First-principles data

| formula | space group | method | remark | result | expt. |
|---|---|---|---|---|---|
| BF<sub>4</sub>NO<sub>2</sub> | P1, No. 1 | optB86b-vdW | - | ρ<sub>calc</sub> 2.29 g/cc; ΔE vs. competing phases 10 meV per atom | - |
| Lu<sub>3</sub>Ni<sub>2</sub>Ge<sub>3</sub> (lutetium nickel germanide) | Cmcm, No. 63 | r²SCAN | - | ρ<sub>calc</sub> 10.05 g/cc; ΔE vs. competing phases -9 meV per atom; crystal binding energy relative to isolated atoms 5.09 eV atom⁻¹; DOS(E<sub>F</sub>) 0.29 per eV per atom | - |
| Ag<sub>2</sub>O<sub>4</sub>Se | Fddd, No. 70 | HSE06 | - | net magnetic moment μ 0.00 μ_B/atom | - |
| Mo<sub>4</sub>P<sub>3</sub>Se | P-6m2, No. 187 | r²SCAN | - | net magnetic moment μ 0.00 μ_B/atom | - |
| TiO(SO4) | P212121 | r2SCAN+rVV10 | - | calculated energy gap 3.18 eV | - |
| ISeY | Pmmn, No. 59 | derived from a calculation of effective masses (r2SCAN on HSE06+D3's structure, without spin-orbit coupling) | - | r²SCAN mean in-plane hole mass 0.79 m_e | - |
| MoO2Cl2·H2O | Pmn21 | derived from perturbation theory for the dielectric response (r2SCAN) | - | greatest of the three principal refractive indices 1.99; max. principal BEC of Mo 6.70 e | - |
| Bi<sub>3</sub>CdIO<sub>5</sub> | P2<sub>1</sub>, No. 4 | r2SCAN+D4 | without LO-TO splitting | highest phonon wavenumber at q = 0 (without LO–TO splitting) 545 cm^-1 | - |
| NaMnP (sodium manganese phosphide) | P4/nmm, No. 129 | r2SCAN+rVV10 | - | CBM effective mass 1.53 m_e | - |
| C<sub>2</sub>CsLuO<sub>6</sub> | R-3m, No. 166 | HSE06 | - | E<sub>form</sub> -2.22 eV atom⁻¹ | - |
| L12 Al<sub>3</sub>Mg | - | r²SCAN | - | net magnetic moment μ 0.00 μ_B/atom | - |
| BaHg<sub>2</sub>I<sub>2</sub> (barium mercury iodide) | P-3m1, No. 164 | HSE06 | - | calculated energy gap 1.31 eV | - |
| O<sub>12</sub>P<sub>3</sub>RbTe<sub>2</sub> | R-3c, No. 167 | r²SCAN | - | net magnetic moment μ 0.00 μ_B/atom | - |
| Br<sub>2</sub>Cd<sub>2</sub>RbSb | P-4m2, No. 115 | r2SCAN+rVV10 | - | DOS effective mass of electrons m<sub>de</sub> 0.21 m_e; m*<sub>e</sub> along the lightest axis 0.21 m_e; m*<sub>e</sub> along the heaviest axis 0.27 m_e; CB to CB+1 separation ΔE at the CBM k-point 2.16 eV; hole density-of-states effective mass 2.98 m_e; m<sub>h</sub>* along the lightest direction 0.29 m_e | - |
| CaZn2Ga2 | I4/mmm | phonons alone in PBEsol, at 300 K | - | electron mean free path at 300 K 10.3 nm | - |
| NaBi(CO3)2 | C2/c | HSE06 | - | atomic volume 13.0 Å³/atom | - |
| simple cubic Bi | Pm-3m, No. 221 | r²SCAN | - | atomic volume 34.4 Å³/atom | Bi (R-3m): volume 35.38 Å³/atom (diffraction) |
| Sr<sub>2</sub>As (strontium arsenide) | I4/mmm, No. 139 | PBEsol | - | electrical resistivity anisotropy ratio (max/min) 5.67; ρ<sub>ph</sub>(300 K) along the most conductive axis 58.54 μΩ-cm; ρ(300 K) for 8 nm × 8 nm wire 106.2 μΩ-cm; τ<sub>Drude</sub>(300 K) 25.5 fs; plasma frequency (PBEsol) 1.54 eV; resistivity due to phonon scattering at 77 K, calculated with Ziman's formula 16.76 μΩ-cm | - |
| F<sub>6</sub>I<sub>2</sub>W | Fmmm, No. 69 | optB86b-vdW | - | E<sub>form</sub> -2.13 eV atom⁻¹ | - |
| rhombohedral Ba<sub>2</sub>BiO<sub>6</sub>Ta | - | HSE06 | - | net magnetic moment μ 0.00 μ_B/atom | - |
| CrF<sub>3</sub> (chromium fluoride) | R-3c, No. 167 | r2SCAN+rVV10 | - | E<sub>form</sub> -3.13 eV atom⁻¹ | formation enthalpy -1159 kJ/mol (hexagonal, 298 K) |
| HgCdS2 | Ibam | r2SCAN+rVV10 | - | ρ<sub>calc</sub> 6.48 g/cc; ΔE vs. competing phases 48 meV per atom; crystal binding energy relative to isolated atoms 2.52 eV atom⁻¹ | - |
| KNO | P-1, No. 2 | HSE06, on the structure from r2SCAN | - | high-frequency dielectric constant (HSE06) 2.45 | - |
| Rb<sub>2</sub>NaInI<sub>6</sub> (rubidium sodium indium iodide) | Fm-3m, No. 225 | r2SCAN+rVV10, averaged at 300 K | - | avg. m<sub>h</sub>* 1.25 m_e | - |
| YNi2P2 | I4/mmm | phonons alone in PBEsol, at 300 K | - | electron mean free path at 300 K 10.6 nm | - |
| Mo2Zn9Al3 | P-3m1 | r²SCAN | - | net magnetic moment μ 0.00 μ_B/atom | - |
| NaLiF<sub>2</sub> (sodium lithium fluoride) | P3m1, No. 156 | r2SCAN+rVV10 | - | static dielectric constant κ 5.1 | - |
| Ge<sub>4</sub>PbS<sub>5</sub> | Amm2, No. 38 | vdW-DF3-opt2 | - | calculated min. direct gap 0.52 eV | - |
| CaCuTeF | P4/nmm | r2SCAN+rVV10 | - | calculated energy gap 2.22 eV | - |
| B<sub>2</sub>K<sub>3</sub>Nb<sub>3</sub>O<sub>12</sub> | P31m, No. 157 | r²SCAN | - | net magnetic moment μ 0.00 μ_B/atom | - |
| KNaBe2F6 | P1 | r2SCAN+rVV10 | - | lowest Γ-point optical vibrational wavenumber 61 cm^-1; highest phonon frequency at Γ with the non-analytical term correction 1019 cm^-1 | - |
| AlHO<sub>3</sub>Sr<sub>2</sub> | I4mm, No. 107 | r²SCAN | - | ρ<sub>calc</sub> 4.61 g/cc; ΔE vs. competing phases 19 meV per atom; crystal binding energy relative to isolated atoms 5.24 eV atom⁻¹ | - |